## RuRh$_{4}$Ti$_{5}$ (space group P4/mmm, tetragonal)
HSEsol results
volume: 14.2 Å³/atom

## BaPtZn (space group P63/mmc)
r²SCAN+D3(BJ) results
volume: 25.5 Å³/atom

## WCdAl$_{2}$ (space group I4/mmm, tetragonal)
r²SCAN+SOC results
volume: 16.2 Å³/atom

## rock-salt AlP (space group Fm-3m)
r²SCAN+D3(BJ) results
volume: 15.9 Å³/atom

## Hf$_{4}$S$_{5}$Te$_{3}$ (space group Pm, monoclinic), ε_[100] = +1.6%, uniaxial
rVV10 results
volume: 26.6 Å³/atom

## LuTaO$_{4}$ (lutetium tantalate) (space group C2/m, monoclinic)
PET-OMat-S+D3(BJ) (machine-learned potential) results
volume: 14.7 Å³/atom
measured: LuTaO4 (P2/c): volume 11.92 Å³/atom (diffraction)

## Cd3N2 (space group C2/m)
HSEsol results
volume: 14.6 Å³/atom

## PbSi$_{4}$C$_{5}$ (space group I$\bar{4}$, tetragonal)
r2SCAN meta-GGA results
volume: 11.6 Å³/atom

## CV$_{2}$ (space group P$\bar{3}$m1, trigonal), ε_[11$\bar{2}$0] = +2.4%, uniaxial
r2SCAN meta-GGA results
volume: 10.8 Å³/atom
measured: unstrained CV2 (Pbcn): volume 10.99 Å³/atom (diffraction)

## Cs2AuAs (space group Cmcm), at 8 GPa
rSCAN results
volume: 29.0 Å³/atom

## TiTa$_{2}$W$_{3}$ (space group P$\bar{3}$m1, trigonal)
DFT (PBEsol) results
volume: 16.2 Å³/atom

## Ta2WTi (space group F-43m)
DFT-LDA results
volume: 16.1 Å³/atom

## BP (space group P63/mmc)
PET-OMAD-S (machine-learned potential) results
volume: 10.1 Å³/atom
measured: BP (F-43m): volume 11.77 Å³/atom (diffraction)

## Rb$_{4}$Br$_{3}$I (space group Cmmm, orthorhombic)
r2SCAN meta-GGA results
volume: 43.8 Å³/atom

## Zn3PtSn8 (space group Pm-3m)
r²SCAN+SOC results
volume: 24.3 Å³/atom

## TiPt$_{6}$Si$_{4}$ (space group P$\bar{6}$m2, hexagonal)
HSE06 hybrid DFT results
volume: 14.9 Å³/atom

## LaYSbO$_{2}$ (space group I4mm, tetragonal)
MACE-MPA-0 (machine-learned potential) results
volume: 21.3 Å³/atom

## WNb$_{3}$C$_{4}$ (space group P$\bar{6}$m2, hexagonal)
AM05 results
volume: 11.1 Å³/atom

## InGa$_{5}$BAs$_{7}$ (space group R3m, rhombohedral), ε_[0001] = +3%, uniaxial
r²SCAN+rVV10 results
volume: 22.4 Å³/atom

## Mg$_{6}$S$_{5}$Te (space group Cm, monoclinic)
r2SCAN meta-GGA results
volume: 24.3 Å³/atom

## Y$_{2}$Pt$_{3}$Si (space group R$\bar{3}$m, rhombohedral)
OFR2 results
volume: 17.7 Å³/atom

## ZnSe (zinc selenide) (space group P6$_{2}$22, hexagonal)
PET-OMat-S (machine-learned potential) results
volume: 21.3 Å³/atom
measured: ZnSe (F-43m): volume 22.76 Å³/atom (diffraction)

## ZrNi$_{2}$Al (space group P6$_{3}$/mmc, hexagonal)
vdW-DF3-opt1 results
volume: 14.3 Å³/atom

## Mg$_{2}$SeTe (space group R3m, rhombohedral)
r2SCAN meta-GGA results
volume: 29.8 Å³/atom

## Al$_{2}$AsSb (space group I$\bar{4}$2d, tetragonal), +2.4% (001) biaxial strain
PET-MAD-S 1.6 (machine-learned potential) results
volume: 26.7 Å³/atom

## Sc2HfRu2 (space group P-3m1)
r2SCAN meta-GGA results
volume: 19.4 Å³/atom

## Sn3GeTe4 (space group R3m)
DFT-LDA results
volume: 29.2 Å³/atom

## TaInF$_{6}$ (space group Fm$\bar{3}$m, cubic)
MS-PBEl results
volume: 27.1 Å³/atom

## BaNbP$_{2}$O$_{8}$ (space group C2/m, monoclinic), ε_[100] = +1.5%, uniaxial
DFT (PBEsol) results
volume: 14.6 Å³/atom

## tetragonal lanthanum vanadate
SCAN+rVV10 results
volume: 15.0 Å³/atom
measured: LaVO4 (P21/c): volume 13.91 Å³/atom (diffraction)

## TaWMo$_{2}$ (space group C2/m, monoclinic)
BEEF-vdW results
volume: 16.5 Å³/atom

## CsK$_{2}$ScP$_{2}$O$_{8}$ (space group P$\bar{3}$m1, trigonal)
r2SCAN meta-GGA results
volume: 14.8 Å³/atom
measured: volume 14.72 Å³/atom (293 K, diffraction)